First-principles data

| Formula | Symmetry | Case | Functional | Result | lab value |
|---|---|---|---|---|---|
| NbAlC2 | #166 | - | DFT (r2SCAN) | D(E) averaged from about 0.2 eV below to about 0.2 eV above EF 0.152 states/eV per atom; average Fermi velocity 7.268 10⁵ m/s; Drude plasma energy ħω_p averaged over directions 4.616 eV; ωp (basal plane) 4.736 eV; ħω_p,c 4.365 eV; ⟨ρλ⟩ (orientational average) 17.80 10⁻¹⁶ Ω m² | - |
| WTaSi | #156 | - | DFT-PBEsol | D(E) averaged from about 0.2 eV below to about 0.2 eV above EF 0.572 states/eV per atom; average Fermi velocity 5.127 10⁵ m/s; Drude plasma energy ħω_p averaged over directions 5.109 eV; ωp (basal plane) 4.918 eV; ħω_p,c 5.471 eV; ⟨ρλ⟩ (orientational average) 10.78 10⁻¹⁶ Ω m² | - |
| Cr3Si-type CoV3 | - | in the V3Ir lattice | LDA (VWN) | D(E) averaged from about 0.2 eV below to about 0.2 eV above EF 0.903 states/eV per atom; maximum site-projected spin moment 0.000 μ_B | - |
| epsilon-ZrH2 | #139 | - | DFT (r2SCAN) | D(E) averaged from about 0.2 eV below to about 0.2 eV above EF 0.198 states/eV per atom; average Fermi velocity 4.504 10⁵ m/s | - |
| VB2 | #191 | in the TaB2 lattice | LDA+SOC | D(E) averaged from about 0.2 eV below to about 0.2 eV above EF 0.596 states/eV per atom; average Fermi velocity 3.769 10⁵ m/s | - |
| RhRu3 | #187 | - | DFT-PBEsol | D(E) averaged from about 0.2 eV below to about 0.2 eV above EF 0.834 states/eV per atom; average Fermi velocity 5.437 10⁵ m/s | - |
| cubic ZrC | - | under 8 GPa | SCAN | D(E) averaged from about 0.2 eV below to about 0.2 eV above EF 0.132 states/eV per atom | - |
| Nb | Im-3m | -1% uniaxial strain along [110] | DFT (r2SCAN) | D(E) averaged from about 0.2 eV below to about 0.2 eV above EF 1.445 states/eV per atom; average Fermi velocity 5.848 10⁵ m/s; Drude plasma energy ħω_p averaged over directions 9.298 eV; ⟨ρλ⟩ (orientational average) 3.929 10⁻¹⁶ Ω m²; strain energy 0.418 meV/atom; uniaxial stress (tension positive) -0.672 GPa | unstrained Nb (Im-3m): plasma energy 7.91 eV (from infrared Drude fit, optical), product of resistivity and mean free path 3.7 10⁻¹⁶ Ω m² (the empirical constant of Goodman and Kuhn) |